Calculated properties

PbGeO2 [P4/nmm, tetragonal] | DFT (LDA) | hole effective mass mh* harmonically averaged over directions 1.092 m₀
GaAl2B3N6 [P-6m2, hexagonal] | r²SCAN+D3(BJ) | hole effective mass mh* harmonically averaged over directions 0.530 m₀
Au2O3 [Fdd2] | PBEsol+D3 | hole effective mass mh* harmonically averaged over directions 2.031 m₀
ordered Mo0.5W0.5S2 [P-6m2, hexagonal], +1.6% (0001) biaxial strain | rev-vdW-DF2 | hole effective mass mh* harmonically averaged over directions 0.670 m₀ | elastic strain energy 7.546 meV atom⁻¹ | average in-plane normal stress (+ tensile, − compressive) 4.291 GPa
ordered W0.5Mo0.5Te2 [P-6m2, hexagonal], +1% (0001) biaxial strain | rev-vdW-DF2 | hole effective mass mh* harmonically averaged over directions 1.300 m₀ | elastic strain energy 2.276 meV atom⁻¹ | average in-plane normal stress (+ tensile, − compressive) 1.472 GPa
clinoenstatite (MgSiO3) [P21/c], -0.8% biaxial strain in the (010) plane | DFT-PBEsol | hole effective mass mh* harmonically averaged over directions 5.822 m₀ | elastic strain energy 0.979 meV atom⁻¹ | average in-plane normal stress (+ tensile, − compressive) -1.951 GPa
NaLaHf2O6 [P4/mmm, tetragonal], lattice parameters set to NaLaTi2O6 values | DFT-PBE (remark: doubtful) | hole effective mass mh* harmonically averaged over directions 0.778 m₀
Mn3NiF8 [P2/m, monoclinic] | DFT-PBEsol (remark: doubtful) | hole effective mass mh* harmonically averaged over directions 3.151 m₀
TiGeN2O [Cc, monoclinic], sheared by +1.5% between the [001] and [100] axes | DFT-PBE | hole effective mass mh* harmonically averaged over directions 1.978 m₀ | elastic strain energy 0.268 meV atom⁻¹ | σ_shear 0.366 GPa
wurtzite gallium phosphide, under uniaxial strain of +1.6% in the [11-20] direction | r²SCAN+D4 | hole effective mass mh* harmonically averaged over directions 0.282 m₀ | elastic strain energy 2.238 meV atom⁻¹ | uniaxial stress (+ tensile, − compressive) 2.346 GPa; vs lab value: unstrained GaP (F-43m): hole mass 0.6 m_e (single value)
rock-salt NaBr [Fm-3m], at 1.5 GPa | DFT (r2SCAN) | hole effective mass mh* harmonically averaged over directions 0.974 m₀ | melting point 1285 K; vs lab value: NaBr (Fm-3m) at ambient pressure: melting point 1028 K
OsSeTe [Pmn21, orthorhombic] | DFT-PBE | hole effective mass mh* harmonically averaged over directions 0.834 m₀